First-principles data

Crystal  Case  Functional  Result  measured
antifluorite lithium sulphide  strained +1.5% in shear between [110] and [001]  GGA-PBE  strain energy per atom 0.366 meV/atom; σ_shear 0.502 GPa  -
L12 Pd₃Sn  -  LDA  atomic volume 15 Å^3/atom  volume = 15.71 Å³/atom (diffraction)